Simulation summary

Task: estimate the hybrid DFT (HSE06) result for Co2PtPdSi2 (P4mm) (+2.25% uniaxial strain parallel to [110]).
Answer: volume 12.5 Å³ per atom

Q: What does DFT (PBEsol) give for Hf3NbC4 (Cmmm)?
A: The volume is 11.9 Å³ per atom.

Task: estimate the MACE-MPA-0+D3(BJ) (machine-learned potential) result for InSiS3 (C2/m).
Answer: volume 21.9 Å³ per atom

Task: estimate the PBEsol+D3 result for CaCuSb (P63/mmc).
Answer: volume 21.8 Å³ per atom
In the lab, it shows a volume of 23.29 Å³/atom (diffraction).